Simulation summary

* Fe2GaB2 in P2/m: PBEsol (remark: doubtful: it relaxed to a cell whose proportions differ from the given one's by over 8%) mean atomic volume 9.0 Å3/atom
* Ag2GaAlO4 in Pmma: r²SCAN effective mass of electrons 0.42 m₀
* Te₂Se in P6₃mc: LDA (remark: without LO-TO splitting) top zone-centre optical mode 199 cm-1
* HfZrTi2S8 in P3m1: rVV10 heat of formation -1.55 eV/atom
* strontium tantalum oxide (Sr₄Ta₂O₉) in P6₃/m: r²SCAN lowest optical phonon frequency at Γ (imaginary shown as negative) 41.67 cm-1
* Mo-Ni-Ga compound MoNiGa in P6̄2m: PBEsol heat of formation -0.08 eV/atom
* marcasite FeS2 in Pnnm, +1.5% biaxial strain in the (001) plane, other dimensions held: HSEsol theoretical band gap 2.19 eV
* Sn₂Pb₂SeTe₃ in R3m, +0.5% biaxial strain in the (0001) plane: HSE06 mean atomic volume 32.1 Å3/atom
* tetragonal BaO2 in I4/mmm, -3% uniaxial strain along [100]: PBEsol (remark: without LO-TO splitting) top zone-centre optical mode 918 cm-1 [measured: unstrained BaO2 (I4/mmm): highest zone-centre phonon 843 cm⁻¹ (powder, Raman)]
* CdZnSe2 in P-4m2, +1% biaxial strain in the (001) plane: HSE06 theoretical band gap 1.82 eV [measured: unstrained CdZnSe2 (alloy, F-43m): band gap 2.1 eV (experimental value quoted from Adachi's 2009 compilation)]
* NiTiAl2 in P3m1: SevenNet-l3i5 (machine-learned potential) C44 35.89 GPa, Poisson's ratio (Voigt–Reuss–Hill average) 0.438, longitudinal wave velocity of the polycrystalline aggregate 5.434 km s⁻¹, aggregate shear-wave velocity V_S 1.800 km s⁻¹, Debye temperature from elastic constants 248.6 K
* CuSiO₃ in Pmma: r²SCAN+D3(BJ) (remark: not the ground state) heat of formation -2.07 eV/atom
* Y2C3N6 in C2/m: PBEsol mean atomic volume 12.5 Å3/atom
* titanium aluminum carbide (Ti₆Al₂C) in P4/mmm: PET-MAD-S 1.6 (machine-learned potential) lowest optical phonon frequency at Γ (imaginary shown as negative) 165.8 cm-1
* Ni-Au compound NiAu₂ in I4/mmm: BEEF-vdW isotropic shear modulus μ (Hill approximation) 28.46 GPa, polycrystalline Young's modulus (Hill) 79.53 GPa, C11 150.7 GPa, C12 112.9 GPa, C13 124.2 GPa, C33 136.2 GPa
* Sn₂Cd₂SSe₃ in P3m1: HSE06 heat of formation -0.45 eV/atom